compound  symmetry  system  method  result  measured
CoPtNi₂Si₅  P3m1  (112̄0) face, 3.7 Å slab  HSE06  electron work function 4.50 eV  -
ordered Hf₀.₇₅Ti₀.₂₅SSe  P3̄m1  -  HSE06+D3(BJ)  computed maximum bandgap in the neighbourhood of the Fermi energy 0.524 eV; computed energy gap between occupied and unoccupied states 0.524 eV  -
ordered PuSe₀.₂₅S₀.₇₅  Pm3̄m  -  PBEsol  density of states within about 0.4 eV of the Fermi energy 2.849 states/eV per atom; spin polarization near EF 88.60 %; shear modulus (VRH average) 47.68 GPa; E_Hill 120.6 GPa; ω_max(Γ) of the simulation cell 251.3 cm-1; largest atomic spin magnetic moment 4.888 Bohr magnetons  -
Mn₂Ge  -  (10-10) film, ≈14 Å thick, Mn → Ni substitution at the outermost Mn sites  PBEsol  electron work function 4.89 eV  -
Sc2CuGa2  C2/m  (010) surface, 8.2 Å film  HSE06  density of states within about 0.2 eV of the Fermi energy 0.478 states/eV per atom  -
AsO₂  Pnma  -  r2SCAN+D3(BJ)  cell volume per atom 13.5 Å3/atom  volume 13.63 Å³/atom (diffraction)
Ti5PdSb2  I4/mcm  (100) surface, 10.4 Å film  PBEsol  electron work function 4.24 eV  -
Sr₃Ga₄  Immm  -  PET-OMat-S (machine-learned potential)  bulk elastic modulus 31 GPa  -